[HSE06@PBE] (11-20)-oriented trigonal Ca1 Ga1 Ge1 H1 surface in No. 156, 4.2 Å film: ionisation energy = 4.2 eV
[DFT-PBE] (110)-oriented chalcopyrite silver indium selenide surface in No. 122, 8.8 Å film: ionisation energy = 5.6 eV
[DFT-PBE] (11-20)-oriented rhombohedral Al1 Ga1 Mg1 O4 surface in No. 160, 6.3 Å film: ionisation energy = 6.1 eV
[optB86b-vdW] trigonal ordered InSe0.5S0.5 in No. 164, two-dimensional crystal, 3 layers (remark: doubtful): ionisation energy = 5.8 eV
[hybrid DFT (HSE06)] monoclinic ordered WSe1.5S0.5 in No. 8, two-dimensional crystal, 1 layer (remark: doubtful): ionisation energy = 5.8 eV
[DFT-PBEsol] (111)-oriented antifluorite lithium sulfide surface in No. 225, 6.6 Å film: ionisation energy = 4.7 eV
[DFT (r2SCAN)] rhombohedral ordered In0.5Ga0.5Se in No. 160, two-dimensional crystal, 2 layers (remark: doubtful): ionisation energy = 6.1 eV
[DFT (LDA)] (010)-oriented monoclinic ordered Na0.5Li0.5S surface in No. 12, 11.4 Å film: ionisation energy = 4.7 eV
[DFT-PBEsol] GaAlP2 in P3m1, (11-20) surface, 7.8 Å film: ionisation energy = 5.7 eV
[DFT-PBE] (001)-oriented B1 lead sulfide surface, 14.9 Å film: ionisation energy = 4.3 eV [experiment: PbS (Fm-3m): ionisation energy 5 eV (photoemission threshold)]
[PBE+D3(BJ)] monoclinic ordered W0.5Mo0.5Te2 in No. 8, two-dimensional crystal, 1 layer: ionisation energy = 4.8 eV
[DFT (LDA)] (110)-oriented cubic cadmium selenide surface in No. 216, 6.5 Å film: ionisation energy = 5.9 eV [experiment: CdSe (wurtzite, P63mc): ionisation energy 6.62 eV ((110) face, photothreshold)]
[rev-vdW-DF2] rhombohedral KYF4 (potassium yttrium tetrafluoride) in No. 166, (11-20) slab, 5.9 Å film: ionisation energy = 8.1 eV
[DFT (LDA)] Bi3 Sb3 Se4 Te5, two-dimensional crystal (remark: doubtful): ionisation energy = 5.3 eV
[HSE03] Br5 Cd1 Cl1 Ti1, two-dimensional crystal: ionisation energy = 7.7 eV
[DFT-PBE] tetragonal LiAlO2 (lithium aluminate) in No. 92, (001) slab, 4.7 Å film: ionisation energy = 6.1 eV
[HSE06@PBE] α-quartz GeO2 in P3221, (0001) surface, 11.4 Å film: ionisation energy = 9.7 eV
[DFT (LDA)] monoclinic HfO2 in P21/c, (001) surface, 5.2 Å film: ionisation energy = 7.5 eV
[DFT-PBEsol] (11-20)-oriented rhombohedral B2 N1 P1 surface in No. 160, 7.2 Å film: ionisation energy = 5.0 eV
[DFT (r2SCAN)] ZrS2 in P21/c, (001) surface, 15.6 Å film: ionisation energy = 5.6 eV [experiment: ZrS2 (P-3m1): ionisation energy 6.9 eV (single crystal, (001) face, photoemission threshold)]
[DFT (r2SCAN)] monoclinic Al2Se3 (aluminum selenide) in No. 9, (010) slab, 13.4 Å film: ionisation energy = 6.3 eV
[revPBE+D3(BJ)] GaTe, sheet: ionisation energy = 5.2 eV
[DFT (r2SCAN)] (010)-oriented α-HAlO2 surface, 7.1 Å film: ionisation energy = 6.8 eV
[LAK] (110)-oriented monoclinic Hf1 Mo1 N2 O2 surface in No. 12, 11.2 Å film: ionisation energy = 6.2 eV
[DFT-PBE] In2AlAs2Sb in Imm2, (010) surface, 8.7 Å film: ionisation energy = 4.7 eV
[HSE06@PBE] monoclinic ordered Sn0.5Ge0.5Se in No. 11, two-dimensional crystal, 3 layers (remark: doubtful: the step to a band edge, which was taken from another method's bands, may not hold here): ionisation energy = 4.5 eV
[HSE06@PBE] (11-20)-oriented trigonal ordered In0.5Ga0.5P surface in No. 156, 6.0 Å film: ionisation energy = 6.0 eV
[DFT (LDA)] tetragonal tin monoxide, two-dimensional crystal, 3 layers: ionisation energy = 4.6 eV [experiment: SnO (P4/nmm): ionisation energy 4.65 eV (film, p-type, measured in air, photoelectron spectroscopy in air)]
[DFT (r2SCAN)] high-temperature clinoenstatite (magnesium metasilicate), (001) slab, 7.4 Å film: ionisation energy = 6.2 eV
[DFT (LDA)] lautite (CuAsS), (100) slab, 11.2 Å film: ionisation energy = 4.5 eV
[HSE06@PBE] (100)-oriented monoclinic Se1 Te5 Zn6 surface in No. 5, 12.7 Å film: ionisation energy = 5.7 eV
[DFT-PBE] (11-20)-oriented trigonal ordered Cd0.5Hg0.5S surface in No. 156, 8.3 Å film: ionisation energy = 5.9 eV